Simulation summary

Ga₃NAs₂ (P3m1) by GGA-PBE -> electronic DOS in a window of about ±0.2 eV centered on the Fermi energy 0.103 states/eV per atom, VRH shear modulus G 34.41 GPa, modulus of elasticity (Hill average) 89.20 GPa, second-order elastic constant C11 111.4 GPa, second-order elastic constant C12 59.02 GPa, second-order elastic constant C13 39.04 GPa
ordered In₀.₆Al₀.₄P (R3m) by MACE-MPA-0 (machine-learned potential) -> V/N 24.1 Å^3/atom
ordered In₀.₂Ga₀.₈As (Imm2), -1% isotropic strain within the (001) plane by AM05 (remark: doubtful: the gap is so narrow that the bands may be crossed or inverted) -> computed band gap E_g 0.14 eV [measured: In0.2Ga0.8As (alloy, F-43m): band gap = 1.13 eV (film, 300 K, direct; epitaxial single crystal on (100) GaAs, n = 1e17-1e18 cm-3, electroreflectance)]
SnIn (P6₃/mmc), -0.5% isotropic strain within the (112̄0) plane by PBE+D3(BJ) -> lowest Γ-point phonon frequency excluding acoustic modes (imaginary reported as negative) 73.70 cm⁻¹
InGa2AlO6 (R3), R3 order with 46% unlike pairs by GGA-PBE -> ΔE_f -1.99 eV/atom
SrCaZr2O6 (Cmmm) by GGA-PBEsol -> effective mass of electrons 0.52 m0
ordered Sc₂FeIn₀.₅Al₀.₅ (Pmmm), +2.4% isotropic strain within the (010) plane by MACE-MPA-0 (machine-learned potential) -> V/N 18.7 Å^3/atom
TlO₄Cl (F4̄3m), +2.25% (110) biaxial strain, out-of-plane dimension fixed by GGA-PBE -> E_strained − E_unstrained 0.472 meV per atom, average in-plane normal stress (+ tensile, − compressive) 0.494 GPa
TaN (P63/mmc), on the lattice of ZrN by GGA-PBE -> computed band gap E_g 0.00 eV [measured: unstrained TaN (ε, hexagonal B35): band gap = 0 eV (a metal, no gap)]
alpha-AlLiO₂, +0.5% isotropic strain within the (0001) plane by WC -> V/N 8.3 Å^3/atom [measured: unstrained AlLiO2 (P41212): volume = 10.43 Å³/atom (345 K, diffraction)]
Li2VS2 (P-4m2) by PET-OMat-S (machine-learned potential) -> compression modulus 35 GPa
Cr₂Mo₅ (Fmmm), +1% isotropic strain within the (001) plane by MACE-MPA-0 (machine-learned potential) -> V/N 14.8 Å^3/atom
Sn₂MgSSe₂ (P3̄m1) by r²SCAN -> V/N 24.3 Å^3/atom
hexagonal BaCl₂, [112̄0] axis strained uniaxially by -1.5% by GGA-PBEsol (remark: without LO-TO splitting) -> ω_max(Γ) 223 cm⁻¹
CdBa₂GeO₅ (Pmm2), at p = 6 GPa by GGA-PBE -> V/N 16.2 Å^3/atom
AgCo (R3̄m), AFM stacking of FM (112̄0) layers by GGA-PBEsol -> magnetic moment per atom 0.00 μB/atom
WSnNa₂O₆ (R3̄) by GGA-PBEsol -> effective mass of electrons 0.59 m0
rock salt NbC (Fm3̄m) by GGA-PBE (remark: without LO-TO splitting) -> ω_max(Γ) 518 cm⁻¹ [measured: zone-centre TO phonon = 17 THz (zone-centre optical mode, TO and LO not distinguished)]
Bi2O2Se (I4/mmm) by PBEsol+D3 -> computed band gap E_g 0.44 eV
3C-GeC, -2% isotropic strain within the (001) plane by GGA-PBE -> E_strained − E_unstrained 11.13 meV per atom, average in-plane normal stress (+ tensile, − compressive) -7.441 GPa
zinc blende Sn₀.₅Ge₀.₅ by GGA-PBEsol -> V/N 28.5 Å^3/atom
HfZr2MoF12 (R-3m) by PET-OMat-S (machine-learned potential) -> V/N 19.5 Å^3/atom
Sc2AlN3 (P-3m1) by GGA-PBE (remark: doubtful: it includes the strain energy of another functional's geometry) -> ΔE_f -1.60 eV/atom
ordered CdSe₀.₅Te₀.₅ (R3m) by GGA-PBEsol -> VRH shear modulus G 14.54 GPa, modulus of elasticity (Hill average) 39.45 GPa, energy per atom referenced to the P3m1 structure -2.27 meV per atom, Hill-averaged Poisson ratio 0.357, longitudinal acoustic velocity (polycrystalline average) 3.371 km s⁻¹